First-principles data

| Compound | Space group | System | Method | Remark | Result | experiment |
|---|---|---|---|---|---|---|
| Mg2Zn | - | film, in (001) orientation,, film thickness ca. 10 Å, {0001} surface in the underlying hexagonal setting | LDA | - | vacuum work function 4.01 eV | - |
| Ba2MoO6Zn | Fm-3m, cubic | (110)-oriented surface, thickness t = 5.8 Å | PBE | - | CBM depth below vacuum 3.16 eV | - |
| Ga3AlN3P | P3m1 | - | PET-OMat-S (machine-learned potential) | - | B0 128 GPa | - |
| NbO4Ti | Cmmm, orthorhombic | (100)-oriented surface, thickness t = 9.9 Å | r²SCAN | doubtful: it includes the strain energy of another functional's geometry | surface energy per unit area 0.99 J/m2 | - |
| Cd2OS | P4/mmm, tetragonal | - | MACE-MPA-0 (machine-learned potential) | - | Voigt–Reuss–Hill shear modulus 34.94 GPa; VRH-averaged elastic modulus E 94.33 GPa; ΔH_mix relative to CdO (Fm-3m) and CdS (Fm-3m) 164.5 meV/atom; Poisson's ratio from the Hill-averaged bulk and shear moduli 0.350; polycrystalline longitudinal sound velocity 4.765 km/s; shear sound speed (polycrystalline) 2.290 km/s | - |
| GeIrPtSi | Pmn2_1, orthorhombic | (100)-oriented surface, thickness t = 5.4 Å | PBEsol | - | average nearest-neighbour interatomic distance 2.384 Å; vertical distance between the film's topmost and bottommost nuclei 3.830 Å; closest atom–atom distance 2.349 Å | - |
| MoS2Se2W | Cm, monoclinic | atomically thin sheet, 1L | PBE+D3(BJ) | - | CBM depth below vacuum 3.87 eV | - |
| CdHgS2 | R3m, rhombohedral | (11-20)-oriented surface, thickness t = 8.3 Å | PBEsol | - | E_vac − E_VBM 5.77 eV | - |
| MoO4W | Cm, monoclinic | - | PBE+D3(BJ) | - | B0 108 GPa | - |
| Al2GaP3 | Cc, monoclinic | - | PBE | - | computed lowest direct bandgap 1.980 eV | - |
| Cd3Pd | Pm-3m, cubic | - | LDA | - | computed band-gap energy 0.00 eV | - |
| AlFe4GeO8 | F-43m, cubic | - | PBEsol | - | V/N 10.2 A^3/atom | - |
| NiAs-type CuSn | - | (10-10)-oriented surface, thickness t = 14.1 Å | LDA | - | vacuum work function 4.60 eV | - |
| AlCu2GaO4 | P-3m1, trigonal | (10-10)-oriented surface, thickness t = 5.0 Å | LDA | - | surface energy per unit area 1.04 J/m2 | - |
| K2PtSi2 | P-3m1, trigonal | (11-20)-oriented surface, thickness t = 11.5 Å | revPBE | doubtful: it includes the strain energy of another functional's geometry | surface energy per unit area 0.12 J/m2 | - |
| Cl2ILi3 | I4/mmm, tetragonal | - | WC | - | reciprocal of the direction-averaged inverse hole effective mass 0.618 m_0 | - |
| ZrPtSi2 | Pmn21 | - | PBEsol | - | V/N 15.5 A^3/atom | - |
| Ag3CsS2 | C2/m, monoclinic | As(S) (site 1 of 2), 1 in every 12 substituted | PBEsol | - | computed largest gap near EF 0.288 eV; computed energy of the lowest unoccupied state relative to the highest occupied state 0.000 eV | - |
| PtRu | C2/m, monoclinic | - | r²SCAN | doubtful: it includes the strain energy of another functional's geometry | mixing energy relative to Ru and Pt in the P63/mmc structure 68.57 meV/atom | - |
| GeSe2 | I-42d, tetragonal | (110)-oriented surface, thickness t = 12.8 Å | PBE | - | surface energy per unit area 0.40 J/m2 | - |
| orthorhombic PtSi | - | neutral V(Pt), in-plane strain: -2% biaxial, plane: (001), cell size: 32 atoms, μ_Pt at the Pt-rich limit | SevenNet-l3i5 (machine-learned potential) | - | formation energy 1.42 eV | - |
| CuPt-ordered AsGa2Sb | - | (11-20)-oriented surface, thickness t = 8.5 Å | RPBE | - | CBM depth below vacuum 3.83 eV | - |
| NbS4W | - | neutral V(S) (next to 2 Nb and 1 W) in a sheet, 36-atom simulation cell | r²SCAN | - | electronic density of states near the Fermi level (within about 0.4 eV) 0.416 states/eV per atom | - |
| CdO4SnZn | Imma, orthorhombic | - | r²SCAN | doubtful: it includes the strain energy of another functional's geometry | formation energy from the elements -1.61 eV per atom | - |
| Fe2Ni | C2/m | - | PBEsol | - | closest atom–atom distance 2.447 Å | - |
| Al2S6Zn3 | R3, rhombohedral | In(Zn), 1 in every 9 substituted | PBEsol | - | cell length a 6.563 Å; cell length c 18.41 Å; ⟨dNN⟩ (dopant site, 4-fold coordination) 2.612 Å; relative variation of the volume per atom 3.059 % | - |
| In2N4ScY | R3m, rhombohedral | - | PET-OMat-S (machine-learned potential) | - | Voigt–Reuss–Hill shear modulus 94.88 GPa; VRH-averaged elastic modulus E 237.8 GPa; single-crystal elastic constant C11 310.3 GPa; single-crystal elastic constant C12 97.75 GPa; single-crystal elastic constant C13 80.46 GPa; single-crystal elastic constant C33 307.9 GPa | - |
| Li4O6PbZr | C2, monoclinic | - | r²SCAN | doubtful: it includes the strain energy of another functional's geometry | formation energy from the elements -2.31 eV per atom | - |
| Cu2LiNaO4 | P-1, triclinic | - | GW (G0W0@PBE) | - | computed band-gap energy 1.86 eV | - |
| alpha-Ga2O3 | R-3c, rhombohedral | - | PBE | - | static dielectric constant ε0 16.2 | Ga2O3 (alpha, corundum, R-3c): static permittivity = 18.01 (film, along c, 300 K, infrared ellipsometry with LST relation) |
| B6Th | Pm-3m, cubic | neutral H(i), 28-atom supercell, B-rich conditions | PBEsol | - | formation energy 1.06 eV | - |
| CdNaSb | Pnma, orthorhombic | (010)-oriented surface, thickness t = 7.1 Å | r²SCAN | - | E_vac − E_VBM 4.28 eV | - |